DFT results

At the r²SCAN+rVV10 level, the (101) surface of CsSnCl3 (Pnma) shows a surface energy of 0.17 J/m². According to PBEsol, Ni4ZnGa3Pb (No. 129) has a density of 9.67 g/cm³, an energy above competing phases of 75 meV/atom and a states at Fermi level of 0.49 per eV per atom. According to r2SCAN, ZnMoN2 (No. 160) has a volume of 9.8 Å³ per atom. According to r²SCAN+rVV10, NaAlTe2 (No. 43) has an energy of formation of -0.81 eV per atom. At the r²SCAN+rVV10 level, the (102) surface of ZnGa2GeAs4 (I-42m) shows an ionization potential of 5.11 eV. At the r²SCAN+rVV10 level, a neutral Te vacancy in LiSr2BiTe (P63/mmc) (Te-rich) shows a defect formation energy of 4.62 eV. At the r2SCAN level, Hf2GeTe2 (No. 166) (elements: metals) shows an energy of the cheapest swap of two unlike atoms of 2.49 eV. According to r2SCAN, a H interstitial defect in SrMg15O16 (No. 229) has a binding energy of one added H atom of -3.40 eV, a volume that one added H atom takes up of 5.7 Å³ and a change of the cell's net moment with one H atom added of 1 μB. According to r²SCAN+rVV10, Hf2Ge2SbTe (No. 129) has a density of 9.98 g/cm³, a cohesive energy of 5.13 eV/atom and a states at Fermi level of 0.241 per eV per atom. At the HSE06 level, Mg4Sb2O9 (P-3c1) shows a volume of 10.8 Å³ per atom. According to r²SCAN+U+rVV10, CuMg(OH)4 (No. 2) has a volume of 8.5 Å³ per atom. At the r²SCAN+rVV10 level, In8AsP7 (No. 6) shows a net moment of 0.00 μB per atom. At the r²SCAN+rVV10 level, Hf2PS2 (R-3m) shows a density of 7.36 g/cm³, an energy above competing phases of 37 meV/atom, a cohesive energy of 6.24 eV/atom and a states at Fermi level of 0.27 per eV per atom. At the r2SCAN level, TiSiS (No. 62) shows a volume of 15.1 Å³ per atom. At the r2SCAN level, the (10-10) face of FeGa (No. 166) shows a work function of 4.51 eV. According to r2SCAN, SnHPO3 (P-1) has a net moment of 0.00 μB per atom. At the r2SCAN level, the (021) face of WNiPd (No. 59) (no spin) shows a surface energy of 2.51 J/m². According to r2SCAN, Sc2Ta7O2 (No. 139) has a density of 13.29 g/cm³, an energy above competing phases of 107 meV/atom, a cohesive energy of 7.38 eV/atom and a states at Fermi level of 0.86 per eV per atom. According to r2SCAN, Ba4Tb8Rh14Ir9 (P2/m) has a bulk modulus of 136 GPa. According to r2SCAN, Zr4TcPd11 (No. 139) has a density of 10.59 g/cm³, an energy above competing phases of 79 meV/atom, a cohesive energy of 5.35 eV/atom and a states at Fermi level of 0.68 per eV per atom. According to r2SCAN, the (10-1) face of Ca3Zr5O13 (No. 2) has a surface energy of 1.21 J/m². According to r²SCAN+rVV10, La2IrTe (No. 166) has a density of 8.30 g/cm³, an energy above competing phases of 21 meV/atom, a cohesive energy of 5.93 eV/atom and a states at Fermi level of 0.62 per eV per atom. According to r²SCAN+rVV10, InNb2S4 (No. 166) has a net moment of 0.00 μB per atom. According to r²SCAN+rVV10, CdInBr3 (No. 63) has an energy of formation of -0.92 eV per atom. According to RPBE, the (010) face of AlIr2O6 (No. 65) (slab: large) has an adsorption energy of OOH by RPBE of 4.13 eV. At the r2SCAN level, the (31-2) face of Y5GaTe4 (No. 12) shows an adsorption energy of whole NH3 in r2SCAN of -1.07 eV. According to an estimate of Ce³⁺'s light (PBEsol ΔSCF and a learned potential's force constants), Cs2KLuH6 (No. 225) has an estimated Stokes shift of Ce³⁺ of 0.27 eV and an estimated width of each of Ce³⁺'s two emission bands at 300 K of 329 meV. According to r2SCAN, Tm2Fe2Br (No. 194) has a share of the equilibrium shape on {0001} of 56 %. According to r2SCAN, KPd2 (No. 227) has a density of 7.00 g/cm³, an energy above competing phases of -49 meV/atom, a cohesive energy of 3.07 eV/atom and a states at Fermi level of 0.60 per eV per atom. According to G₀W₀@r²SCAN (with r²SCAN's spin-orbit coupling added), Li2SrGeS4 (No. 121) has a calculated least direct gap by G0W0 with spin-orbit coupling of 4.09 eV and a calculated excess of the least direct gap over the band gap by G0W0 with spin-orbit coupling of 0.00 eV. At the r²SCAN+rVV10 level, the (110) surface of chalcopyrite AgInS2 (I-42d) shows a surface energy of 0.57 J/m². At the r2SCAN level, Y5ZrAl3Si6 (Imm2) shows a density of 4.40 g/cm³, an energy above competing phases of 5 meV/atom, a cohesive energy of 5.11 eV/atom and a states at Fermi level of 0.31 per eV per atom.